DFT results

According to DFT (PBEsol), N substituting for S (5-fold site) in a sheet of Sb4S3Te3 (1 in 6) (remark: doubtful) has a cell spin magnetic moment of 0.275 μ_B and a maximum site-projected spin moment of 0.048 μ_B.

At the PET-OMat-S (machine-learned potential) level, NiCo3MoV (C2) shows a formation energy per atom of -0.04 eV/atom.

According to DFT (PBEsol), the (100) surface of Sb2POCl (P4/nmm) (3.9 Å film) has an ionization potential of 4.95 eV.

According to PBE+D3(BJ), a nanosheet of GaS (R-3m) (3 layers) has a theoretical E_g (direct) of 1.799 eV. When GaS (3-layer polytype, R-3m) is measured, the band gap is 2.55 eV (film, room-temperature photoluminescence).

At the r2SCAN meta-GGA level, Cu2InScO4 (P-3m1) shows a formation energy per atom of -1.96 eV/atom.

According to rev-vdW-DF2, a nanosheet of CdPSe3 (R-3) (1 layer) has a reciprocal of the direction-averaged inverse hole effective mass of 0.523 mₑ.

At the DFT-LDA level, a neutral aluminum interstitial (Al_i) in Al12Mo (Im-3) (26-atom cell) shows a density of states N(E) averaged over approximately E_F ± 0.4 eV of 0.300 states/eV per atom.

According to HSE06@PBE, NaBiS2 (R-3m) has a theoretical band gap E_g of 2.09 eV. As measured, NaBiS2 (alloy, Fm-3m) has a band gap of 1.4 eV (nanostructure, optical absorption).